Q: What does HISS+SOC give for the (010) surface of Al3B2P4As (space group Cm) (3.6 Å film)?
A: The calculated min. direct gap is 2.784 eV.

Q: What does DFT-HSE06 give for CsK2Br3 (space group Immm)?
A: The calculated min. direct gap is 5.397 eV.

Q: What does r²SCAN+SOC give for Zn3S2Te (010) (space group Imm2) (11.9-Å-thick slab)?
A: The calculated min. direct gap is 1.787 eV.

Q: What does HISS give for ordered Cd0.75Hg0.25Te (11-20) (space group P3m1) (4.6-Å-thick slab)?
A: The calculated min. direct gap is 3.057 eV.
In experiments on Cd0.75Hg0.25Te (alloy, F-43m), the optical gap is 1.03 eV (film, electrodeposited, annealed at 300 C, optical absorption).

Q: What does DFT-HSE06 give for ZnCaPH (space group R-3m)?
A: The calculated min. direct gap is 3.050 eV.

Task: estimate the DFT-HSE06 result for Sr2Si (space group Pnma).
Answer: calculated min. direct gap 0.753 eV

Q: What does DFT-HSE06 give for the (100) surface of AgInGeO4 (space group I-4) (13.5 Å film)?
A: The calculated min. direct gap is 2.201 eV.

Task: estimate the DFT-HSE06 result for HfLa2CaO6 (010) (space group P21/c) (11.9-Å-thick slab).
Answer: calculated min. direct gap 4.653 eV

Task: estimate the HSE12+SOC result for NbAsO5 (space group P4/n).
Answer: calculated min. direct gap 5.898 eV

Task: estimate the HSE06@PBE result for ZnCa2N2 (space group I4/mmm).
Answer: calculated min. direct gap 1.977 eV
As measured, it has a smallest direct gap of 1.9 eV (crystalline ZnCa2N2, powder).

Q: What does DFT-PBEsol give for Cd2PbSTe2 (11-20) (space group P3m1) (11.7-Å-thick slab)?
A: The calculated min. direct gap is 1.607 eV.

Q: What does GAM give for the (11-20) surface of Ga5PAs3Sb (space group R3m) (8.1 Å film)?
A: The calculated min. direct gap is 1.314 eV.

Task: estimate the DFT (LDA) result for a two-dimensional crystal of Al2Si2P3Br3 (space group P31m) (2-layer).
Answer: calculated min. direct gap 2.272 eV

Task: estimate the GW (G0W0@r²SCAN) result for ZnAgPO4 (100) (space group I-4) (7.7-Å-thick slab).
Answer: calculated min. direct gap 5.428 eV

Task: estimate the DFT-r2SCAN result for Zn2YbAs2 (11-20) (space group P-3m1) (8.3-Å-thick slab) (remark: doubtful).
Answer: calculated min. direct gap 0.315 eV

Task: estimate the HISS+SOC result for a two-dimensional crystal of Pt4ZrS5Se5 (space group Cm) (2-layer).
Answer: calculated min. direct gap 1.786 eV

Q: What does DFT-HSE06 give for SrH4N2 (001) (space group I41/amd) (5.5-Å-thick slab)?
A: The calculated min. direct gap is 3.397 eV.

Q: What does DFT-PBEsol give for Pb3MgS4 (space group R-3m)?
A: The calculated min. direct gap is 0.506 eV.

Q: What does DFT-HSE06 give for Ga2In2P3As (010) (space group Cm) (4.0-Å-thick slab)?
A: The calculated min. direct gap is 2.664 eV.

Q: What does DFT-HSE06 give for GaAuBa (001) (space group P213) (6.9-Å-thick slab) (remark: doubtful: the gap is so narrow that the bands may be crossed or inverted)?
A: The calculated min. direct gap is 0.225 eV.

Task: estimate the DFT-PBEsol result for ZnCaAs (010) (space group C2/m) (10.5-Å-thick slab).
Answer: calculated min. direct gap 0.544 eV

Q: What does vdW-DF2 give for the (010) surface of Na3Sr2CaSb2Bi (space group Amm2) (7.0 Å film) (remark: doubtful: the gap is so narrow that the bands may be crossed or inverted)?
A: The calculated min. direct gap is 0.095 eV.

Q: What does r²SCAN+SOC give for BiCa2F (001) (space group P21/c) (10.3-Å-thick slab)?
A: The calculated min. direct gap is 1.570 eV.

Q: What does HSE12+SOC give for SbSeCl (space group R-3m)?
A: The calculated min. direct gap is 1.486 eV and the direction-averaged hole mass m_h (harmonic mean) is 1.138 m_e.

Task: estimate the DFT-HSE06 result for the (110) surface of In2SnBr2I2 (space group C2/m) (12.4 Å film).
Answer: calculated min. direct gap 2.472 eV

Task: estimate the DFT-PBEsol result for NiBaF6 (11-20) (space group R-3m) (11.0-Å-thick slab).
Answer: calculated min. direct gap 1.155 eV

Q: What does DFT-HSE06 give for ZnSr2O3 (001) (space group C2/c) (11.8-Å-thick slab)?
A: The calculated min. direct gap is 3.580 eV.

Task: estimate the HSE12 result for AuLiH2 (11-20) (space group R-3m) (7.8-Å-thick slab) (remark: doubtful: the k-points may have missed a band edge, or a crossing of bands).
Answer: calculated min. direct gap 2.541 eV

Task: estimate the DFT-r2SCAN result for Th2N2S (11-20) (space group P-3m1) (15.9-Å-thick slab).
Answer: calculated min. direct gap 1.766 eV

Task: estimate the DFT (LDA) result for the (11-20) surface of rock-salt SnTe (space group Fm-3m) (8.9 Å film).
Answer: calculated min. direct gap 0.411 eV
In the lab, bulk SnTe (rock salt, Fm-3m) shows a band gap of 0.18 eV.

Task: estimate the DFT-HSE06 result for AlGaPAs (11-20) (space group P3m1) (7.8-Å-thick slab).
Answer: calculated min. direct gap 2.488 eV

Task: estimate the DFT-r2SCAN result for the (11-20) surface of corundum-type Ti2O3 (space group R-3c) (7.6 Å film).
Answer: calculated min. direct gap 0.182 eV